Computed values

tetragonal Bi2OS2 in P4/nmm, #129, nanosheet, thickness 1 layer
functional: HSEsol
CBM depth below vacuum: 4.2 eV

SrCaPBr in P4/mmm, (110) surface, 12.3 Å film
functional: HSE06
CBM depth below vacuum: 2.5 eV

rubidium bromide, (001) slab, roughly 10 Å in thickness, outermost Rb sites occupied by Cs
functional: vdW-DF-C09
CBM depth below vacuum: 0.4 eV

wurtzite HgSe in P63mc, (10-10) surface, 15.1 Å film
functional: PBEsol
CBM depth below vacuum: 5.2 eV

PdPtSe2Te2, nanosheet
functional: PBE0@PBE
remark: doubtful
CBM depth below vacuum: 3.3 eV

tetragonal MoIn2O6(001) slab in P4_2/mnm, #136, 19.3 Å thin film
functional: PBEsol0
CBM depth below vacuum: 2.8 eV

Cr4O4BrCl3, nanosheet
functional: r2SCAN
remark: doubtful
CBM depth below vacuum: 4.7 eV

gallium(III) nitride(10-10) slab, 11.2 Å thin film
functional: LAK
CBM depth below vacuum: 4.0 eV
measured: electron affinity = 4.06 eV ((10-10) face, scanning tunnelling spectroscopy in vacuum)